[PET-OMat-S (machine-learned potential)] rock-salt yttrium monosulphide: shear modulus (Hill average) = 27.66 GPa, Young's modulus (Hill average) = 75.44 GPa, elastic constant C11 = 216.4 GPa, elastic constant C12 = 30.32 GPa, elastic constant C44 = 8.33 GPa, Poisson's ratio (Hill average) = 0.364; vs experimental value: shear modulus 48.88 GPa (single crystal, isotropic average of ultrasonic single-crystal elastic constants), Young's modulus 125.5 GPa (single crystal, isotropic average of ultrasonic single-crystal elastic constants), C11 250 GPa, C12 20 GPa, C44 30 GPa, Poisson's ratio 0.284 (NaCl type, polycrystal)
[HSE03] GaInAs2 [P-4m2], on the lattice of InGaP2: calculated band gap = 1.28 eV; vs experimental value: unstrained Ga0.5In0.5As (alloy, F-43m): band gap 0.75 eV